Within GGA-PBEsol, Al2PSb in Pmn21 is found to have a bulk elastic modulus of 67 GPa.
Within r2SCAN meta-GGA, Pt substituting for Ru (site 1 of 2) in HfZr5Ru4 in P4/mmm (25% Pt) is found to have a lattice constant a of 3.277 Å, a c-axis lattice parameter of 17.32 Å, a doped-site bond distance d_avg, averaged over the 8 nearest neighbours of 2.875 Å and a change in cell volume per atom of 1.499 %.
Within GGA-PBEsol, the point defect Ca_Na in trigonal CsNaPH in P3m1, No. 156 (sublattice concentration 1/9) is found to have a total spin moment per cell of 0.926 Bohr magnetons.
orthorhombic TiNbTa4Ni2Al16 in Fmm2, No. 42 was studied in SevenNet-0 (machine-learned potential), where its shear sound speed (polycrystalline) equals 2.226 km/s and its Debye characteristic temperature from elastic data equals 300.0 K.
Within GGA-PBEsol, triclinic Ba8Sn3GeP8 in P1, No. 1 is found to have a computed band gap of 0.47 eV.
Within rVV10, the point defect Fe_Mn (8-fold site) in monoclinic VMn2Se3 in Pm, No. 6 (sublattice concentration 1/8) (remark: doubtful: the moment doesn't fit the electron count, so bands are partly filled on this k-mesh) is found to have a total spin moment per cell of 0.628 Bohr magnetons and a maximum local spin moment of 3.201 Bohr magnetons.
The (010) surface of IrNi5 in Amm2 (5.1 Å film) was studied in r2SCAN meta-GGA, where its mean distance to the closest neighbouring atom equals 2.395 Å, its distance between the top and bottom atomic planes of the slab equals 3.751 Å and its minimum atomic pair distance r_min equals 2.361 Å.
Within PBEsol+DMFT, hexagonal TiZn3 in P63/mmc, No. 194 is found to have a max. long-lived d moment (PM state) of 0.235 Bohr magnetons, an instantaneous d-shell moment (maximum over sites) of 1.810 Bohr magnetons and a mass enhancement m*/m of 1.210.
Within r2SCAN meta-GGA, a (0001)-oriented surface of hexagonal Ba3RhC3N3 in P63/m, No. 176 (11.5 Å slab) is found to have an IP of 1.81 eV.
Within r2SCAN meta-GGA, monoclinic Hf4TeSe3 in C2, No. 5 is found to have a formation enthalpy of -1.13 eV per atom.
Within DFT-LDA, the (110) surface of Ti2WAl in P4/mmm (9.1 Å film) is found to have an electronic density of states near the Fermi level (within about 0.2 eV) of 1.018 states/eV per atom.
Within PET-OMat-S (machine-learned potential), monoclinic Zr2Fe2Cu in C2/c, No. 15 is found to have a cell volume per atom of 15.7 A^3/atom.
Within r2SCAN meta-GGA, Pd4BiP in Cm is found to have a mean bond length at the P site for 6-fold coordination of 2.399 Å and a mean bond length at the Bi site for 6-fold coordination of 2.821 Å.
Within PET-OMat-S (machine-learned potential), a neutral Mo vacancy (6-fold site) in Mo10Si5P in C2 (32-atom cell, from the pure elements) is found to have an E_f of 1.78 eV.
Experimentally, CdI2 (P-3m1) has a volume of 35.47 Å³/atom (diffraction). trigonal CdI2 in P-3m1, No. 164 was studied in DFT-LDA, where its cell volume per atom equals 34.2 A^3/atom.
Within HSE06 hybrid DFT, cubic CaTiF6 in Fm-3m, No. 225 is found to have a computed band gap of 7.13 eV.
Within r2SCAN meta-GGA, the neutral point defect Ti_Zn in orthorhombic Zr4TiZn in Cmmm, No. 65 (supercell size: 36 atoms) is found to have an electronic density of states near the Fermi level (within about 0.4 eV) of 1.206 states/eV per atom.
Within sX-LDA, the (11-20) surface of MgZn3Te4 in P3m1 (10.8 Å film) is found to have a conduction band minimum below the vacuum level of 3.46 eV.
A (110)-oriented surface of full-Heusler Co2MnGa (4.0 Å slab) was studied in GGA-PBEsol, where its net spin moment equals 1.30 Bohr magnetons per atom.
The point defect S_P in trigonal BaSrPd2P2 in P-3m1, No. 164 (sublattice concentration 1/8) was studied in MS2 (remark: doubtful), where its electronic density of states near the Fermi level (within about 0.4 eV) equals 0.417 states/eV per atom.
Within MS1, hexagonal SrP in P-62m, No. 189 is found to have a computed largest energy gap near the Fermi level of 1.058 eV and a computed gap between the highest occupied and lowest unoccupied levels of 1.058 eV.
Within DFT-LDA, the point defect Nb_Ta (next to 3 S and 3 Se) in trigonal Hf2Ta2SSe7 in P3m1, No. 156 (sublattice concentration 1/6) (remark: doubtful: it includes the strain energy of another functional's geometry) is found to have a substitution energy E_sub of -0.05 eV.
Within r2SCAN meta-GGA, a 2D slab of rhombohedral MnPdTe2 in R3m, No. 160 (1 layer thick) is found to have a net spin moment of 0.97 Bohr magnetons per atom.
Measurements on undoped AgBiOSe (P4/nmm) find a band gap of 0.96 eV (powder, optical characterization). The neutral point defect Va_Bi in tetragonal AgBiOSe in P4/nmm, No. 129 (supercell size: 32 atoms) was studied in HSE06 hybrid DFT (remark: doubtful: the run may have ended in a false, metastable or unconverged electronic or spin state), where its computed largest energy gap near the Fermi level equals 1.198 eV.
The neutral point defect Te_Hg (next to 4 Se) in orthorhombic MgHg3Se2Te2 in Pmm2, No. 25 (32-site supercell, all Δμ = 0 relative to the elemental phases) was studied in GGA-PBEsol, where its E_f equals 1.39 eV.
A (10-11)-oriented surface of rhombohedral Fe4Ni in R-3m, No. 166 (6.3 Å slab) was studied in DFT-LDA, where its work function equals 4.35 eV.
Cd4SeTeS2 in Amm2 was studied in GGA-PBEsol, where its bulk elastic modulus equals 53 GPa.
orthorhombic KTlInF7 in Amm2, No. 38 was studied in MS2 (remark: doubtful: it includes the strain energy of another functional's geometry), where its formation enthalpy equals -2.25 eV per atom.
Within r2SCAN+SOC, the point defect Li_Cu in triclinic Ca4Cu in P-1, No. 2 (sublattice concentration 1/6) is found to have an electronic density of states near the Fermi level (within about 0.4 eV) of 0.919 states/eV per atom.
trigonal Cs2Y2S3Te in P3m1, No. 156 was studied in vdW-DF2, where its hole effective mass (harmonic mean over directions) equals 0.493 m₀.
orthorhombic Mn2FeGe3 in Cmmm, No. 65 was studied in PET-OMat-S (machine-learned potential), where its cell volume per atom equals 14.9 A^3/atom.
tetragonal CaCu6Ge2 in P4/mmm, No. 123 was studied in N12, where its electronic density of states near the Fermi level (within about 0.4 eV) equals 0.311 states/eV per atom.